Q: What does PET-MAD-S 1.6 (machine-learned potential) give for CsCdBr3 (space group P63/mmc)?
A: The volume per atom is 35.1 Å³/atom.
When CsCdBr3 (P63mc) is measured, the volume is 34.87 Å³/atom (293 K, diffraction).